| Formula | Symmetry | System | Functional | V/N [A^3/atom] | expt. |
|---|---|---|---|---|---|
| gamma TiAl | - | - | r²SCAN | 16.1 | - |
| tetragonal LaC2 | I4/mmm | (001)-plane biaxial strain: -1.2% | WC | 16.3 | unstrained LaC2 (I4/mmm): volume 16.95 Å³/atom (diffraction) |
| tetragonal TaRuGe | P4/nmm | - | PET-MAD-S 1.6 (machine-learned potential) | 16.0 | - |
| B2 YZn | Pm-3m | +1% biaxial strain in the (001) plane | r²SCAN | 22.9 | unstrained YZn (Pm-3m): volume 22.56 Å³/atom (diffraction) |
| tetragonal NbAlC | P4/nmm | - | revPBE | 13.4 | - |
| cubic NaLi7Se4 | P-43m | - | GGA-PBEsol | 18.9 | - |
| monoclinic Ba2AlGaSi2H2 | Cm | - | LDA | 19.6 | - |
| Y3Mg2Tl | P-3m1 | - | PET-OMAD-S (machine-learned potential) | 26.2 | - |
| trigonal SrMg2Sb2 | P-3m1 | (0001)-plane biaxial strain: +1% | r²SCAN | 30.9 | unstrained SrMg2Sb2 (P-3m1): volume 29.96 Å³/atom (diffraction) |
| alpha-Ti | P63/mmc | - | PET-OMAD-S (machine-learned potential) | 16.7 | volume 17.66 Å³/atom (diffraction) |
| zincblende MgTe | - | - | GGA-PBEsol | 33.3 | MgTe (P63mc): volume 32.42 Å³/atom (diffraction) |
| Cu | Fm-3m | - | GGA-PBEsol | 11.3 | volume 11.81 Å³/atom (diffraction) |
| Ti2CuGa | P4/mmm | - | vdW-DF | 15.7 | - |
| GaAlSb2 | P-4m2 | +1.2% biaxial strain in the (001) plane | rSCAN | 29.6 | - |
| AlB2-type VB2 | P6/mmm | -0.75% uniaxial strain parallel to [11-20] | GGA-PBEsol | 7.6 | unstrained VB2 (P6/mmm): volume 7.82 Å³/atom (diffraction) |
| zinc-blende CdSe | F-43m | - | PET-OMat-S+D3(BJ) (machine-learned potential) | 28.7 | CdSe (P63mc): volume 28.05 Å³/atom (diffraction) |
| trigonal CoRhAl3 | P3m1 | - | r²SCAN | 14.3 | - |
| trigonal HfSiC2 | P3m1 | - | optB88-vdW | 13.5 | - |
| tetragonal CaPd2P2 | I4/mmm | - | r²SCAN | 16.7 | - |
| defect chalcopyrite CdIn2Te4 | I-4 | - | GGA-PBE | 36.8 | volume 34.10 Å³/atom (diffraction) |
| rocksalt CaS | Fm-3m | - | GGA-PBE | 23.4 | volume 23.03 Å³/atom (diffraction) |
| cubic BAs | F-43m | +1.2% biaxial strain in the (111) plane | PBE+D2 | 13.9 | unstrained BAs (F-43m): volume 13.63 Å³/atom (diffraction) |
| L12 ScAl3 | Pm-3m | - | GGA-PBE | 17.3 | - |
| w-InN | - | (0001)-plane biaxial strain: -3% | PET-MAD-S 1.6 (machine-learned potential) | 15.0 | unstrained InN (P63mc): volume 15.39 Å³/atom (diffraction) |